[optB88-vdW] rutile hafnia (P42/mnm): average volume per atom = 12.5 Å^3/atom; vs measured: HfO2 (P21/c): volume 11.53 Å³/atom (diffraction)
[DFT (LDA)] HgZnTe2 (P3m1), +1.5% uniaxial strain along [0001]: average volume per atom = 30.0 Å^3/atom